Formula & Symmetry & Case & Theory & Remark & Highest Γ-point phonon frequency [cm^-1] & measured \\
\hline
cubic perovskite cesium calcium fluoride & #221 & - & PBE & without LO-TO splitting & 326 & - \\
SiGe & #187 & - & PBE & without LO-TO splitting & 469 & Si0.5Ge0.5 (diamond-type random alloy, Fd-3m): highest zone-centre phonon 490 cm⁻¹ (film, 300 K, Raman scattering) \\
MoAg & Cmmm & - & PBEsol & without LO-TO splitting & 211 & - \\
silver mercury iodide & #82 & under biaxial strain of -1.2% in the (001) plane & PBEsol & without LO-TO splitting & 133 & - \\